DFT results

formula; space group; system; observed; theory; result
spinel Fe2MnO4; Fd-3m; -; a = 8.56 Å (H1_1 (spinel type), diffraction); RPBE; lattice parameter a 8.558 Å
tetragonal NH6AsO4; I-42d; -; volume 9.53 Å³/atom (diffraction); vdW-DF2; volume 9.9 A^3/atom
magnesite (MgCO3); -; -; bulk modulus 114 GPa (magnesite); PBE+D3; incompressibility 108 GPa
orthorhombic RbYTe2O6; Pnma; -; -; HSE06, corrected for spin-orbit coupling; ΔEf -1.89 eV atom⁻¹
chalcopyrite GaCuSe2; -; -; -; HSE06; "C33 92.7 GPa; C44 42.6 GPa; C66 42.4 GPa"
monoclinic TiS3; P21/m; -; -; r2SCAN-L; ΔEf -1.11 eV atom⁻¹
CsB3O5; P212121; -; volume 13.49 Å³/atom (diffraction); r2SCAN; volume 13.6 A^3/atom
galena (PbS); Fm-3m; -; electronic permittivity 16.8 (single crystal, 298 K, infrared reflectivity oscillator fit); RPBE; optical dielectric constant 14.1
Pb3(B3O7)(NO3); Pnma; -; -; HSEsol; calculated minimum direct band gap 4.49 eV
CsCl-type OsTi; -; -; volume 14.47 Å³/atom (diffraction); MS2; volume 14.4 A^3/atom
cubic WZnBa2O6; Fm-3m; on the r2SCAN structure; -; DD-r2SCANH with spin-orbit coupling; calculated band gap Eg 5.20 eV
SrGa2S4; Fddd; -; static permittivity 14 (orthorhombic); B3LYP; static dielectric constant 9.2